Measurements on YB4 (P4/mbm) find a volume of 10.16 Å³/atom (diffraction). At the r2SCAN level, tetragonal YB4 (space group P4/mbm) shows a mean atomic volume of 10.1 Å³/atom.
According to r2SCAN, cubic Y4AsS3 (space group Pm-3m) (spin-orbit: if heavy) has a r2SCAN resistivity of a square wire of width 8 nm at room temperature, including any spin-orbit correction of 35.5 μΩ·cm.
At the r2SCAN level, trigonal RbGeIO6 (space group P312) shows a shear modulus G of 31 GPa and an E of 80 GPa.
According to AMSET (on HSE06's bands), monoclinic BiScO4 (space group P2/c) (wavelength: 248, thickness: 2000, diameter: 50, bias: 3, gap: HSE06, bands: hse06) has an electron drift mobility in the photodiode of 121.1 cm²/Vs and a hole drift mobility in the photodiode of 7.0 cm²/Vs.
According to r2SCAN, Sc5Ir4Si10 (space group P4/mbm) has a heat of formation of -0.90 eV per atom.
At the r2SCAN level, hexagonal Sc2CuSi3 (space group P6/mmm) shows a magnetization M of 0.00 μB/atom.
According to r2SCAN+rVV10, cubic Ag3Bi4O12 (space group Im-3) has a magnetization M of 0.00 μB/atom.
At the r2SCAN level, orthorhombic Na3TlO2 (space group Pnma) shows a phonon thermal conductivity κph in the direction where it is highest, from the Boltzmann equation with r2SCAN at room temperature of 3.49 W m-1 K-1.
According to rev-vdW-DF2, tetragonal BaAgSeF (space group P4/nmm) has a heat of formation of -2.13 eV per atom.
At the r2SCAN level, beta-Nb2C shows a phonon-limited resistivity at room temperature along the most conductive direction (r2SCAN, with any spin-orbit correction) of 30.50 μΩ·cm.
According to r2SCAN+U, trigonal Ga4V2O9 (space group P-3c1) has a crystal density of 5.89 g/cc and an energy relative to competing phases of 41 meV atom⁻¹.
At the r2SCANh level, stillwellite-type PbBPO5 shows a calculated minimum direct energy gap of 6.04 eV, a calculated band gap including spin-orbit coupling of 5.30 eV, a crystal density of 5.76 g/cc and an energy relative to competing phases of -6 meV atom⁻¹.